[r2SCAN] brannerite-type MgV2O6: atomic volume = 11.2 Å³ per atom [measured: volume 11.28 Å³/atom (diffraction)]
[PBE] BaYPb (space group Pnma, orthorhombic), (1 0 1) facet: surface energy σ = 0.43 J/m^2
[r2SCAN+rVV10] KLiS (space group P4/nmm, tetragonal), (0 0 1) facet: surface energy σ = 0.27 J/m^2
[rev-vdW-DF2] Pb2ZrTiO6 (space group I4mm, tetragonal): volumetric mass density = 7.95 g/cm³, decomposition energy ΔE_d (compound minus competing phases) = 16 meV atom⁻¹
[r2SCAN] BaSi2P2ON6 (space group Pmn21, orthorhombic), (1 0 0) facet: surface energy σ = 1.09 J/m^2
[r2SCAN] NaTaO2 (space group P63/mmc, hexagonal): ε_elec from r2SCAN = 6.98
[PBE] CaAl4 (space group I4/mmm, tetragonal): magnetic moment = 0.00 μ_B/atom
[r2SCAN hyperfine tensors] NV⁻ in 3C-SiC with cap Ge, 1.3% ¹³C and 3.9% ²⁹Si: nuclear-spin memory qubits per defect center = 0.712
[r2SCAN] DyNi2BeSi (space group P4/nmm, tetragonal): volumetric mass density = 7.58 g/cm³, total density of states (TDOS) at E_F = 0.684 per eV per atom
[PBEsol] ZnSnAs2P12 (space group Pnma): atomic volume = 19.8 Å³ per atom
[r2SCAN] Zr2Cu4As5 (space group I4/mmm): atomic volume = 16.4 Å³ per atom
[r2SCAN+rVV10] CsSiHSe (space group C2/m, monoclinic): volumetric mass density = 3.84 g/cm³, cohesive energy of the solid = 3.38 eV per atom
[r2SCAN+rVV10] CsCl-type RbCl: volumetric mass density = 3.42 g/cm³, decomposition energy ΔE_d (compound minus competing phases) = -357 meV atom⁻¹, cohesive energy of the solid = 3.35 eV per atom [measured: RbCl (Fm-3m): cohesive energy 152.9 kcal/mol (298 K); RbCl (NaCl type, Fm-3m): density 2.76 g/cm³]
[r2SCAN] RbVO2(OH)2 (space group Fdd2, orthorhombic): electron self-trapping energy = 1.39 eV, depth of the electron polaron state below the conduction band minimum = 3.45 eV, V-centered electron polaron level depth = 3.45 eV
[r2SCAN] La3CuBeS6 (space group P63, hexagonal): volumetric mass density = 4.10 g/cm³, decomposition energy ΔE_d (compound minus competing phases) = 96 meV atom⁻¹, cohesive energy of the solid = 5.27 eV per atom
[our DFT code (PBE, five facets)] Ni3Pt (Strukturbericht L1_2) at 1 on the Pt-richness scale: average work function Φ_avg = 5.18 eV, spread in work function = 93 meV, surface stress (mean) = 2.34 N/m
[r2SCAN+rVV10] MoRe2Se4 (space group P-1, triclinic): atomic volume = 21.1 Å³ per atom
[r2SCAN+U, scaled to measurement] Pb3ZnSnGe4O14 (space group P1, triclinic): photoluminescence (PL) emission energy of divalent manganese from r2SCAN with a Hubbard U correction = 1.70 eV
[HSE06, with the vacuum from r2SCAN] RbHo3Al10C10 (space group P-3m1, trigonal), (0001) facet (remark: 4f levels left out): HSE06 depth of the valence band maximum below the vacuum level = 1.88 eV, depth of the HSE06 conduction band minimum below the vacuum level = 1.15 eV
[PBE] Zr2Mo3Re (space group R-3m): atomic volume = 18.2 Å³ per atom
[r2SCAN] YAlGeO5 (space group Pbam): atomic volume = 10.6 Å³ per atom
[DD-RSH-CAM, with the vacuum from r2SCAN+rVV10] In2TeO6 (space group P42/mnm, tetragonal), (1 1 0) facet: depth of the valence band maximum below the vacuum level from DD-RSH-CAM = 10.17 eV, electron affinity χ calculated with DD-RSH-CAM = 6.26 eV
[VASP (PBEsol with hybrid band edges)] CuBr with 10% CuI, doped with 10^16.5 cm⁻³ Na, grown at 350 °C with anion share 0.81: decimal logarithm of the hole number density per cubic centimetre = 16.50, log10 of the number of compensating elementary charges per cm³ = 19.6, log10 of the solubility limit in cm⁻³ = 18.77, supersaturation in energy terms = -0.281 eV
[r2SCAN] USiS (space group P4/nmm, tetragonal): formation energy from the elements = -1.16 eV per atom